PBE+U run on Pb5ZrCr4O15 [No. 35] finished: cell parameter a = 5.585 Å, length of lattice vector b = 27.90 Å, length of lattice vector c = 4.238 Å
PBE+D3(BJ) run on NbWMoS6 [No. 8] finished: cell parameter a = 11.89 Å, length of lattice vector b = 3.211 Å, length of lattice vector c = 9.470 Å, crystallographic density D_x = 5.961 g/cc, average distance from each atom to its closest neighbor = 2.407 Å, interaxial angle β in the conventional cell = 119.4 degrees
r2SCAN meta-GGA run on lanthanum hexaboride [No. 221], -2% (111) biaxial strain finished: cell parameter a = 4.119 Å, crystallographic density D_x = 4.846 g/cc, average distance from each atom to its closest neighbor = 1.838 Å, min. La–1NN distance = 2.993 Å, longest La–X distance (X = first-shell neighbor) = 3.103 Å, out-of-plane strain normal to (111) = 1.572 %; vs lab value: unstrained LaB6 (D2_1 (CaB6 type), Pm-3m): a = 4.15 Å; unstrained LaB6 (Pm-3m): density 4.73 g/cm³
DFT (PBE) run on sinoite (disilicon dinitride oxide), -1% uniaxial strain parallel to [100] finished: cell parameter a = 8.876 Å, length of lattice vector b = 5.565 Å, length of lattice vector c = 4.902 Å, crystallographic density D_x = 2.748 g/cc, average distance from each atom to its closest neighbor = 1.674 Å, min. O–1NN distance = 1.635 Å; vs lab value: Si2N2O (Cmc21): a = 8.891, b = 5.478, c = 4.83 Å (diffraction, on the paper's own axes); unstrained Si2N2O (orthorhombic, Cmc21): density 2.81 g/cm³ (theoretical (full) density)
DFT (PBEsol) run on Ta3V3GaGe [No. 146], at 5 GPa finished: cell parameter a = 6.960 Å, length of lattice vector c = 8.395 Å, crystallographic density D_x = 11.86 g/cc, average distance from each atom to its closest neighbor = 2.506 Å, min. Ga–1NN distance = 2.713 Å, longest Ga–X distance (X = first-shell neighbor) = 2.785 Å
PBE+D3(BJ) run on VW2NbS8 [No. 25], +2% uniaxial strain parallel to [100] finished: cell parameter a = 3.252 Å, length of lattice vector b = 11.91 Å, length of lattice vector c = 5.490 Å, crystallographic density D_x = 5.997 g/cc, average distance from each atom to its closest neighbor = 2.391 Å, min. V–1NN distance = 2.360 Å
r2SCAN meta-GGA run on Si3GeSn2 [No. 44] finished: cell parameter a = 4.099 Å, length of lattice vector b = 4.129 Å, length of lattice vector c = 17.69 Å, crystallographic density D_x = 4.374 g/cc, average distance from each atom to its closest neighbor = 2.481 Å, min. Sn–1NN distance = 2.572 Å
PBE+D3(BJ) run on CrVS4 [No. 10], -1% (001) biaxial strain finished: cell parameter a = 5.365 Å, length of lattice vector b = 3.166 Å, length of lattice vector c = 5.632 Å, crystallographic density D_x = 4.013 g/cc, average distance from each atom to its closest neighbor = 2.311 Å, min. V–1NN distance = 2.315 Å
DFT (PBE) run on ZrVFe [No. 38] finished: cell parameter a = 8.144 Å, length of lattice vector b = 5.132 Å, length of lattice vector c = 8.793 Å
r2SCAN meta-GGA run on D023 hafnium trialuminide finished: cell parameter a = 3.973 Å, length of lattice vector c = 17.06 Å, crystallographic density D_x = 6.401 g/cc, average distance from each atom to its closest neighbor = 2.810 Å, min. Al–1NN distance = 2.809 Å, longest Al–X distance (X = first-shell neighbor) = 2.985 Å; vs lab value: a = 3.988, c = 17.14 Å (powder X-ray diffraction), density 6.31 g/cm³ (X-ray)
DFT (PBE) run on CaSrTi2O6 [No. 25], -1.5% (001) biaxial strain finished: cell parameter a = 3.820 Å, length of lattice vector b = 7.639 Å, length of lattice vector c = 4.276 Å, crystallographic density D_x = 4.251 g/cc, average distance from each atom to its closest neighbor = 1.990 Å, min. O–1NN distance = 1.789 Å
DFT (PBE) run on Sr2RuSnO6 [C2/m] finished: cell parameter a = 9.837 Å, length of lattice vector b = 5.674 Å, length of lattice vector c = 5.758 Å, crystallographic density D_x = 6.218 g/cc, average distance from each atom to its closest neighbor = 2.118 Å, interaxial angle β in the conventional cell = 125.3 degrees